Simulation summary

According to PBEsol, CdGa2S2Se2 in P1, triclinic (in the MnGa2S2Se2 lattice) has an isotropic shear modulus μ (Hill approximation) of 23.21 GPa, a modulus of elasticity (Hill average) of 60.01 GPa, a polycrystalline Poisson's ratio ν (Hill average) of 0.293, a longitudinal sound velocity v_l (polycrystalline) of 3.986 km/s and a polycrystalline shear wave velocity of 2.158 km/s.
At the LDA level, γ′-TiCo3 (under biaxial strain of -1.5% in the (110) plane) shows a V/N of 10.4 Å³/atom. As measured, unstrained TiCo3 (Pm-3m) has a volume of 11.38 Å³/atom (diffraction).
According to MACE-MPA-0 (machine-learned potential), NdNi2Al5 in Immm, orthorhombic (remark: without LO-TO splitting) has an ω_max(Γ) of 441 cm-1.
At the rev-vdW-DF2 level, Sn3SeS3Te2 in P3m1 shows a V/N of 26.2 Å³/atom.